At the r2SCAN+rVV10 level, Ca3Pd2(001) surface (I4/mmm) shows a work function φ of 3.1 eV.
According to r2SCAN+rVV10, RbV3O8 (P21/m) has an incompressibility of 39 GPa.
According to r²SCAN, AlB2-type yttrium diboride has a lowest principal value of ρ_e-ph at 300 K from r2SCAN with any correction for spin-orbit interaction of 14.10 μΩ·cm.
According to HSE06, ordered Mg0.8Cd0.2S (R3m) has an enthalpy of formation of -1.4 eV/atom.
At the AMSET without the carriers' screening of phonons (r2SCAN's bands fitted to HSE06's, with spin-orbit coupling) level, ordered Mg0.5Hg0.5Te (I-42d) (temperature: 600, bands: hse06, carriers: electrons, doping: 19) shows an n-type carrier mobility at 600 K computed with AMSET of 103 cm²/(V s), an AMSET electron mobility along the second-best axis at 600 K of 103 cm²/(V s), a polar optical phonon (POP) fraction of intrinsic electron scattering at 600 K of 97 %, an electron POP scattering rate at 600 K (undoped crystal) of 112.1 per ps, a μ_n from AMSET at 600 K and 10¹⁹ electrons/cm³ of 84 cm²/(V s) and an AMSET n-type conductivity at 600 K for n = 10¹⁹ cm⁻³ of 135 S/cm.
According to HSE06, Ag2GaAlSe2S2 (C2) has a theoretical band gap of 2.3 eV.
When Cu2Mn3O8 (C2/m) is measured, the volume is 10.04 Å³/atom (diffraction). According to r²SCAN, Cu2Mn3O8 (C2/m) has an atomic volume of 10 Å3/atom.
At the r²SCAN level, ScRuSi (Pnma) shows a modulus of rigidity of 59 GPa and a tensile modulus of 158 GPa.
According to r²SCAN, Tl2SnO3 (Pnma) has a lattice thermal conductivity κ_a at 300 K from r2SCAN BTE calculations of 0.73 W/(m K), a b-axis lattice thermal conductivity at 300 K from the Boltzmann transport equation with r2SCAN of 3.22 W/(m K), a r2SCAN BTE lattice thermal conductivity along c at 300 K of 0.45 W/(m K), a r2SCAN BTE mean free path Λ_50 at 50% thermal conductivity accumulation at 300 K of 5.2 nm, a lattice contribution to the thermal conductivity at 300 K (directional average, single isotope per element, r2SCAN + BTE) of 1.48 W/(m K) and a r2SCAN BTE 4ph share of heat-carrying phonon scattering at T = 300 K of 14.5 %.
According to Boltzmann equation in r2SCAN+U, Bi2Fe4O9 (Pbam) has a wave-like tunneling fraction of the lattice thermal conductivity at 300 K from the Boltzmann transport equation with r2SCAN+U of 12.23 % and a mean relative phonon linewidth at 300 K (BTE, r2SCAN+U) of 3.01 %.
According to DD-r2SCANH with spin-orbit coupling, BeGeAsP (Cc) has a smallest vertical gap relative to the band gap E_g, both from DD-r2SCANH of 0.41 eV.
At the an independent-particle absorption spectrum (r2SCAN+rVV10, shifted to HSE06's gap) level, Na2NpSe3 (C2/m) (gap: HSE06, wavelength: 248, thickness: 500) shows a theoretical offset of the absorption edge above E_g of 0.11 eV, a n(248 nm) of 2.42 and a birefringence at a wavelength of 248 nm of 0.286.
At the HSE06+D3 level, Bi3SbTe6 (R-3m) shows an enthalpy of formation of -0.2 eV/atom.
At the a fit to the RPA's screening (on r2SCAN's bands) level, Sr3Ga3Ge2TaO14 (P321) shows a screening wavenumber of 1.39 Å⁻¹.
Experiment gives SiO2 (P41212) a volume of 14.35 Å³/atom (diffraction). At the a learned potential, at 300 K with vibrations, on a structure that the potential relaxed and DFT didn't level, SiO2 (P3121) shows a V(300 K) from an ML potential including phonons of 12.52 Å3/atom.
At the HSE06+D3 level, S (C2/c) shows a magnetization M of 0.0 μ_B/atom.
At the r²SCAN level, Mg3Si9B36C (R3m) shows a maximum thickness-mode coupling k_t² for longitudinal bulk acoustic waves of 1.5 %, a largest d_33 over all crystal orientations of 3.1 pC/N, a maximum longitudinal piezoelectric stress coefficient of 1.05 C/m², a largest transverse piezoelectric stress coefficient e31,f of a film clamped in plane of 0.12 C/m², a piezoelectric voltage coefficient g_33 along the direction of its maximum of 14.2 mV m/N and a maximum piezoelectric energy-harvesting FOM (e31,f)²/(ε_0ε_r) of 0.1 GPa.
At the r2SCAN+U level, BaY2CoO5 (Immm) shows a crystal density of 6.05 g/cm3 and an energy above the convex hull of competing phases of 12 meV atom⁻¹.
According to HSE06, CuCd2InS4 (Cm) has a theoretical minimum vertical gap between the valence and conduction bands of 1.11 eV, a theoretical SOC-corrected band gap of 1.09 eV, a crystal density of 4.68 g/cm3 and an energy above the convex hull of competing phases of 32 meV atom⁻¹.
At the r²SCAN level, SrZnOTe (P63mc) shows an atomic volume of 23 Å3/atom.
At the PBEsol+U, on the structure from r2SCAN, of the electrons alone, at long wavelengths level, Sc3VO6 (R-3) shows a n_max − n_min of 0.023 and a refractive index n of 2.238.
At the r²SCAN level, Nb3Mo3Ge2 (R32) shows a crystal density of 9.27 g/cm3, an energy above the convex hull of competing phases of 22 meV atom⁻¹, an atomisation energy per atom of 5.82 eV/atom and a DOS at the Fermi level of 0.35 per eV per atom.
At the rev-vdW-DF2 level, ordered Hf0.5Zr0.5S3 (Pm) shows an enthalpy of formation of -1.3 eV/atom.
In the lab, ZrW2O8 (cubic, P213) shows a density of 5210 kg/m³. According to r²SCAN, ZrW2O8 (C2/c) has a crystal density of 6.84 g/cm3, an energy above the convex hull of competing phases of 30 meV atom⁻¹ and an atomisation energy per atom of 6.70 eV/atom.